Q: What does WC give for orthorhombic In4GaP3Sb2 (space group Imm2, orthorhombic) (remark: doubtful: it includes the strain energy of another functional's geometry)?
A: The ΔEf is -0.1 eV atom⁻¹.

Task: estimate the PET-OMAD-S (machine-learned potential) result for trigonal BaSrCu2Zn2 (space group P-3m1, trigonal).
Answer: bulk modulus B 42 GPa

Task: estimate the HSE06 result for tetragonal NiAu2Zn (space group P4/mmm, tetragonal).
Answer: lowest q = 0 optical phonon frequency ν_opt (minus sign if imaginary) 73.21 cm-1

Task: estimate the HSE06 result for monoclinic Sr2YInAg2Se6 (space group Cm, monoclinic).
Answer: calculated lowest direct band-gap energy E_dir 1.265 eV

Task: estimate the HSE06 result for hexagonal CsY2TlTe4 (space group P-6m2, hexagonal).
Answer: volume per atom 37 Å3/atom

Task: estimate the RPA@r2SCAN result for tetragonal Ti2AlAg (space group P4/mmm, tetragonal).
Answer: ΔEf -0.1 eV atom⁻¹

Q: What does r2SCAN give for Z-phase TaCrN (space group P4/nmm, tetragonal) ((001) in-plane biaxial strain of +1.5%, no out-of-plane cell relaxation)?
A: The lowest q = 0 optical phonon frequency ν_opt (minus sign if imaginary) is 107.0 cm-1.

Task: estimate the PBEsol result for orthorhombic CaFeOS (space group Cmc21, orthorhombic) (same cell size and shape as CaCoOS).
Answer: calculated band gap Eg 0.0 eV
As measured, unstrained CaFeOS (polar hexagonal layered, CaZnOS type, P63mc) has a band gap of 1.43 eV (powder, diffuse reflectance UV-visible spectroscopy).